When hexagonal Mo₂SSeTe₂ in P-6m2 (P-6m2 site ordering, fraction of unlike pairs = 0%) is calculated with rev-vdW-DF2, the formation energy is -0.50 eV per atom. We ran optB88-vdW on In2AlPSb2 in I-4m2 and found that its calculated band gap is 0.00 eV. When trigonal GePbCSn in P3m1 is calculated with SevenNet-l3i5 (machine-learned potential), the elastic constant C44 is 6.93 GPa, the Poisson's ratio (Hill average) is 0.372, the longitudinal speed of sound in a polycrystal is 3.043 km/s, the transverse speed of sound in a polycrystal is 1.375 km/s and the elastic Debye temperature is 162.8 K. We ran DFT-PBE on beta-nickel monoaluminide and found that its density of states within about 0.2 eV of the Fermi level is 0.433 states/eV per atom, its mean Fermi velocity is 7.114 10⁵ m/s, its shear modulus (Hill average) is 71.87 GPa, its Young's modulus (Hill average) is 186.9 GPa, its elastic constant C11 is 201.0 GPa and its elastic constant C12 is 133.5 GPa. Measurements on it find a shear modulus of 71.5 GPa (B2, 298 K), a Young's modulus of 184 GPa (single crystal, aggregate average of measured single-crystal constants), a C11 of 212 GPa (B2, single crystal, 298 K) and a C12 of 143.2 GPa (single crystal). When Ca3MnIrO6 in R-3c is calculated with PBE+U, the formation energy is -2.52 eV per atom. When cubic Ba₂AgSb in Fm-3m (shear strain of +2.25% between the [110] and [001] directions) is calculated with DFT-PBE (remark: without LO-TO splitting), the highest zone-center phonon frequency is 91 cm⁻¹. When trigonal LaLuO₃ (lanthanum lutetium oxide) in P3m1 ((0001) plane strained biaxially by +0.5%) is calculated with PBE+D3(BJ), the calculated band gap is 3.73 eV. When LaLuO3 (Pnma) is measured, the optical gap is 5.6 eV (at an unstated temperature, on a single crystal). We ran PET-OMAD-S (machine-learned potential) on PbSrNb2O6 in P4/mmm (+1.2% biaxial strain in the (001) plane) and found that its energy relative to the unstrained cell is 4.376 meV/atom and its mean in-plane stress, positive in tension is 4.423 GPa. We ran DFT (LDA) on a sheet of TiPtSe₂Te₂ (+4% uniaxial strain along the shortest lattice vector) (remark: doubtful) and found that its ionization potential is 4.62 eV. When rhombohedral Ta₂CSi in R-3m is calculated with DFT-PBEsol, the formation energy is -0.44 eV per atom. We ran DFT-PBEsol on monoclinic CsNaGe₂Br₆ in Pm and found that its hole mass (harmonic mean over directions) is 1.256 m_e. We ran PET-OMAD-S (machine-learned potential) on rhombohedral Si₃C in R3m (-3% strain applied along the [0001] axis) (remark: without LO-TO splitting) and found that its highest zone-center phonon frequency is 755 cm⁻¹. We ran AM05 on cubic TiN (titanium nitride) in Fm-3m (lattice parameters set to HfN values) and found that its density of states within about 0.2 eV of the Fermi level is 0.524 states/eV per atom and its mean Fermi velocity is 5.988 10⁵ m/s. We ran DFT-PBEsol on rhombohedral Ca₆MgTl in R-3m and found that its volume is 33.1 Å³ per atom. When tetragonal TaN (tantalum nitride) in I4₁md ((110) plane strained biaxially by -0.5%) is calculated with PBEsol0, the calculated band gap is 1.49 eV. In the lab, unstrained TaN (ε, hexagonal B35) shows a band gap of 0 eV (a metal, no gap). We ran DFT-PBEsol on trigonal GaIn₂B₃Sb₆ in P3m1 and found that its formation energy is 0.39 eV per atom. We ran PET-MAD-S 1.6 (machine-learned potential) on hexagonal In₂GaAlS₆ in P-6m2 (under 0.5 GPa pressure) and found that its volume is 20.8 Å³ per atom. When orthorhombic Pt₂GeSi in Pmc2₁ is calculated with DFT (r2SCAN), the density of states within about 0.2 eV of the Fermi level is 0.223 states/eV per atom. When trigonal Au₅Pb₂O₆ in P-31m is calculated with SevenNet-0 (machine-learned potential), the elastic constant C11 is 99.26 GPa, the elastic constant C12 is 91.52 GPa, the elastic constant C13 is 75.40 GPa, the elastic constant C33 is 140.1 GPa and the elastic constant C44 is 22.56 GPa. We ran MACE-MPA-0 (machine-learned potential) on ZrTiSiGe in Pm (at 9 GPa) and found that its volume is 16.0 Å³ per atom. When orthorhombic W₃MoO₁₂ in Pmm2 ((001) plane strained biaxially by +0.75%) is calculated with HSE06@PBE, the calculated smallest direct gap is 1.959 eV. We ran DFT-PBEsol on tetragonal Ru₃Co₂Ni₃ in P-4m2 (lattice parameters set to Fe₃Co₂Ni₃ values) and found that its mean distance to the nearest neighbour is 2.452 Å and its mean distance from the Ru site to its 12 nearest neighbours is 2.486 Å. We ran PBE+D3(BJ) on monoclinic CuInI₃Br in Cm (remark: doubtful: the gap is so narrow that the bands may be inverted) and found that its mean electron effective mass is 0.68 electron masses. When delta-MoN in P63mc is calculated with PET-OMat-S (machine-learned potential), the volume is 10.1 Å³ per atom. In the lab, it shows a volume of 10.01 Å³/atom (diffraction). When In3GaSe3S in P3m1 (-1.5% biaxial strain in the (0001) plane) is calculated with PBE+D3(BJ), the lattice constant a is 3.859 Å, the lattice constant c is 16.55 Å, the density is 5.313 g/cm³, the mean distance to the nearest neighbour is 2.569 Å, the shortest distance from S to its first shell of neighbours is 2.528 Å and the longest distance from S to its first shell of neighbours is 2.528 Å. We ran DFT-PBE on tetragonal MgO (magnesium oxide) in P4₂/mnm (-1% strain applied along the [001] axis) and found that its mean electron effective mass is 0.36 electron masses. When monoclinic Ti₈Si₇Ge in P2/m (+2.4% strain along the [100] axis, no transverse cell relaxation) is calculated with PET-OMAD-S (machine-learned potential) (remark: doubtful), the energy relative to the unstrained cell is 3.314 meV/atom and the uniaxial stress, positive in tension is 2.977 GPa. We ran DFT-PBE on TiRuIrAl in P4mm (+2% uniaxial strain along [110], other dimensions held) (remark: without LO-TO splitting) and found that its highest zone-center phonon frequency is 388 cm⁻¹. When orthorhombic BaSrNiF₆ in Aea2 is calculated with PBE+U, the lattice constant a is 5.958 Å, the lattice constant b is 5.963 Å and the lattice constant c is 17.02 Å. We ran DFT-PBE on a sheet of VTeSe (lattice parameters set to NbTeSe values) (remark: doubtful) and found that its work function is 5.00 eV. We ran MACE-MPA-0 (machine-learned potential) on rhombohedral LuInGa₂O₆ in R3 and found that its bulk modulus is 176 GPa. We ran DFT-PBE on orthorhombic Al₃PAs₂ in Imm2 (under 1.5 GPa pressure) (remark: without LO-TO splitting) and found that its highest zone-center phonon frequency is 420 cm⁻¹.